{"formula": "β-AuTi₃", "case": "+1.6% biaxial strain in the (001) plane, other dimensions held", "xc": "DFT (PBEsol)", "density of electronic states g(E) within roughly 0.2 eV on either side of the Fermi level [states/eV per atom]": 1.002, "elastic strain energy [meV per atom]": 7.935, "average in-plane stress (σxx + σyy)/2 (tensile > 0) [GPa]": 5.383}
{"formula": "hexagonal diamond tin", "xc": "LAK", "density of electronic states g(E) within roughly 0.2 eV on either side of the Fermi level [states/eV per atom]": 0.024}
{"formula": "SeTeTi", "case": "free-standing 2D crystal", "xc": "DFT (r2SCAN)", "density of electronic states g(E) within roughly 0.2 eV on either side of the Fermi level [states/eV per atom]": 0.316, "average in-plane Young's modulus of the sheet [N/m]": 54.60}
{"formula": "LaFeNi4", "sg": "P-6m2", "case": "+2.25% biaxial strain in the (0001) plane, other dimensions held", "xc": "DFT (PBEsol)", "density of electronic states g(E) within roughly 0.2 eV on either side of the Fermi level [states/eV per atom]": 1.021, "DOS spin polarization near EF [%]": -56.22, "largest local magnetic moment (spin contribution) [μB]": 2.601, "elastic strain energy [meV per atom]": 11.79, "average in-plane stress (σxx + σyy)/2 (tensile > 0) [GPa]": 6.190, "lab value": "unstrained LaFeNi4 (alloy, P6/mmm): ordered moment = 2.11 μB (for Fe, 20 K, neutron powder diffraction)"}
{"formula": "BeSnCTe", "sg": "I212121", "case": "at 4.5 GPa", "xc": "DFT (LDA)", "remark": "doubtful", "density of electronic states g(E) within roughly 0.2 eV on either side of the Fermi level [states/eV per atom]": 0.145}
{"formula": "LiMg", "sg": "Pm3̄m, cubic", "case": "on the lattice of MgAu", "xc": "DFT (LDA)", "density of electronic states g(E) within roughly 0.2 eV on either side of the Fermi level [states/eV per atom]": 0.381, "⟨vF⟩ [10⁵ m/s]": 9.031}
{"formula": "PbCaZrRuO6", "sg": "F-43m", "xc": "DFT (PBE)", "density of electronic states g(E) within roughly 0.2 eV on either side of the Fermi level [states/eV per atom]": 0.264, "DOS spin polarization near EF [%]": -96.28}
{"formula": "Cl₃PY₂", "sg": "P4/mmm, tetragonal", "xc": "DFT (LDA)", "density of electronic states g(E) within roughly 0.2 eV on either side of the Fermi level [states/eV per atom]": 0.305}